{"compound": "Bi2CoNiZr4", "space_group": "Pm", "method": "r2SCAN", "g(EF) [per eV per atom]": 0.59}
{"compound": "AgBi2IrO6", "space_group": "R3", "method": "r2SCAN", "electric field gradient Vzz at Ag [×10²¹ V/m²]": 11.3, "EFG asymmetry parameter η at the Ag site": 0.00}
{"compound": "AgO3Ru", "space_group": "R-3c", "method": "r2SCAN", "valence-band separation Ev1 − Ev2 within the VBM spin channel [eV]": 0.00}
{"compound": "BaLaRh", "space_group": "R-3m", "method": "r2SCAN+rVV10", "plasma energy [eV]": 2.30, "√⟨v_F²⟩ [×10⁵ m/s]": 3.86, "product of electrical resistivity ρ and carrier mean free path λ [×10⁻¹⁶ Ω m²]": 38.6, "smallest principal plasma frequency [eV]": 2.13, "largest intraband plasma frequency [eV]": 2.39, "ρ0λ along the best axis [×10⁻¹⁶ Ω m²]": 35.7}
{"compound": "Sc4Au2ZnGa", "space_group": "R-3m", "method": "r2SCAN", "Bader volume averaged over Sc sites [Å³]": 11.5, "Bader volume averaged over Au sites [Å³]": 30.0, "Bader volume averaged over Zn sites [Å³]": 21.4, "Bader volume averaged over Ga sites [Å³]": 25.3}
{"compound": "TbMoO4Cl", "space_group": "C2/m", "method": "r2SCAN", "C44 [GPa]": 15.0, "C55 [GPa]": 35.9, "C66 [GPa]": 6.0, "C15 [GPa]": 9.6, "C25 [GPa]": -4.1, "C35 [GPa]": -5.0}
{"compound": "BS4Sc5", "space_group": "I4/m", "method": "r2SCAN", "ρλ along the worst axis [×10⁻¹⁶ Ω m²]": 19.6}
{"compound": "NiRu6Ta5", "space_group": "Immm", "method": "r2SCAN", "C11 [GPa]": 390, "C12 [GPa]": 233, "C13 [GPa]": 189, "C22 [GPa]": 267, "C23 [GPa]": 241, "C33 [GPa]": 384}
{"compound": "AgScSe3Sr", "space_group": "C2/m", "method": "r2SCAN + spin-orbit coupling", "SOC-induced valence-band spin splitting [meV]": 0.00, "valence-band spin-splitting coefficient α [eV Å]": 0.00, "magnitude of the conduction-band spin splitting [meV]": 0.00, "spin-splitting strength α in the conduction band [eV Å]": 0.00}
{"compound": "La2RhPd3Si4", "space_group": "P-4m2", "method": "r2SCAN", "reflectance at 450 nm [%]": 47, "reflectance at 550 nm [%]": 45, "reflectance at 633 nm [%]": 53, "reflectance at 650 nm [%]": 52}
{"compound": "As4MgMn3Ru3", "space_group": "P-6m2", "method": "r2SCAN", "g(EF) [per eV per atom]": 0.32}
{"compound": "F6FrTc", "space_group": "R-3m", "method": "r2SCAN", "density-of-states mass of conduction electrons [m₀]": 6.7, "effective density of states in the conduction band at room temperature [cm^-3]": 4.4e+20, "energy separation to the next conduction band of the same spin [eV]": 4.15, "energy offset to the CBM of the other spin channel [eV]": 0.92, "effective mass (holes) [m₀]": 28, "valence band DOS mass [m₀]": 13}
{"compound": "Bi2La6Zn", "space_group": "P-62m", "method": "r2SCAN+rVV10", "K0 [GPa]": 45}
{"compound": "Ag6SnZn6", "space_group": "Immm", "method": "r2SCAN", "ρλ along the worst axis [×10⁻¹⁶ Ω m²]": 18.8}
{"compound": "V2FePd5", "space_group": "Pbam", "method": "r2SCAN", "volume per atom [Å3/atom]": 14.3}
{"compound": "Rb3BS3", "space_group": "P21/c", "method": "r2SCAN+rVV10", "volume per atom [Å3/atom]": 29.0, "expt.": "volume 29.69 Å³/atom (diffraction)"}
{"compound": "CHf3N2", "space_group": "P-3m1", "method": "r2SCAN", "unscreened Drude plasma energy [eV]": 7.54, "lowest of the three principal unscreened plasma energies [eV]": 7.32, "energy of the lowest-lying plasmon [eV]": 19.20, "localized surface plasmon resonance quality factor −ε1/ε2 at 633 nm": 4.7, "αs (opaque sample) [%]": 24, "VLT (10 nm film) [%]": 76}
{"compound": "Zr4Ga2CN", "space_group": "P-3m1", "method": "r2SCAN", "4d-projected electron count per Zr site in the occupied bands": 2.8, "centre of gravity of the occupied Zr 4d states with respect to the Fermi energy [eV]": -2.65, "4s-projected electron count per Ga site in the occupied bands": 1.2, "centre of gravity of the occupied Ga 4s states with respect to the Fermi energy [eV]": -5.97, "4p-projected electron count per Ga site in the occupied bands": 2.2, "centre of gravity of the occupied Ga 4p states with respect to the Fermi energy [eV]": -2.12}
{"compound": "Ca2Ge2PtSi", "space_group": "Fmmm", "method": "r2SCAN", "Ca-3d N(EF) per eV per Ca atom": 0.25, "Pt-5d N(EF) per eV per Pt atom": 0.21, "Ge-4s N(EF) per eV per Ge atom": 0.007, "Ge-4p N(EF) per eV per Ge atom": 0.34, "Si-3p N(EF) per eV per Si atom": 0.41}
{"compound": "C9H18ClNO2", "space_group": "P2_1", "method": "r2SCAN+rVV10", "Bader volume averaged over C sites [Å³]": 7.8, "Bader volume averaged over H sites [Å³]": 5.9, "Bader volume averaged over O sites [Å³]": 16.0, "Bader volume averaged over N sites [Å³]": 12.6, "Bader volume averaged over Cl sites [Å³]": 33.9}
{"compound": "BiEuSb", "space_group": "Cmcm", "method": "r2SCAN+rVV10", "Eu-5d N(EF) per eV per Eu atom": 0.21, "Eu-4f N(EF) per eV per Eu atom": 0.45, "Bi-6s N(EF) per eV per Bi atom": 0.034, "Bi-6p N(EF) per eV per Bi atom": 0.34, "Sb-5s N(EF) per eV per Sb atom": 0.014, "Sb-5p N(EF) per eV per Sb atom": 0.21}
{"compound": "Li3Co3CrO8", "space_group": "C2/m", "method": "r2SCAN+U", "energy above hull (E_hull) [meV/atom]": 63, "D_calc [g/cm³]": 4.83}
{"compound": "BaCaF6Zn", "space_group": "Imma", "method": "r2SCAN", "C11 [GPa]": 105, "C12 [GPa]": 56.2, "C13 [GPa]": 34.7, "C22 [GPa]": 144, "C23 [GPa]": 58.2, "C33 [GPa]": 139}
{"compound": "Fe2MgY6", "space_group": "Immm", "method": "r2SCAN", "Y-4d N(EF) per eV per Y atom": 0.98, "Fe-3d N(EF) per eV per Fe atom": 0.59}
{"compound": "AuZn3", "space_group": "Pmmn", "method": "r2SCAN", "wavelength of the dip in reflectivity [nm]": 740, "R at the reflectance dip [%]": 61}
{"compound": "C10H5Cl4NS2", "space_group": "P21", "method": "r2SCAN+rVV10", "shortest C–H distance [Å]": 1.08, "shortest C–N distance [Å]": 1.31, "smallest carbon–carbon separation d_min [Å]": 1.38, "shortest C–S distance [Å]": 1.69, "shortest C–Cl distance [Å]": 1.74}
{"compound": "IrPt3S8", "space_group": "R-3m", "method": "r2SCAN+rVV10", "C11 [GPa]": 175, "C12 [GPa]": 70.8, "C13 [GPa]": 22.7, "C33 [GPa]": 49.6, "C44 [GPa]": 7.2, "C14 [GPa]": -0.4}
{"compound": "RuTeTi", "space_group": "F-43m", "method": "r2SCAN", "E_form [eV atom⁻¹]": -0.69}
{"compound": "Ag6Au5Sb", "space_group": "C2/m", "method": "r2SCAN", "volume per atom [Å3/atom]": 18.0}
{"compound": "AgAl6La2Si4", "space_group": "R-3m", "method": "r2SCAN", "reflectance at 450 nm [%]": 49, "reflectance at 550 nm [%]": 48, "reflectance at 633 nm [%]": 49, "reflectance at 650 nm [%]": 50}
{"compound": "Co3Ni3Ta2", "space_group": "Pmmm", "method": "r2SCAN", "magnetic moment [μ_B/atom]": 0.10}
{"compound": "cubic Cl6Cs2CuSb", "method": "r2SCAN+rVV10", "electron band mass [m₀]": 0.38}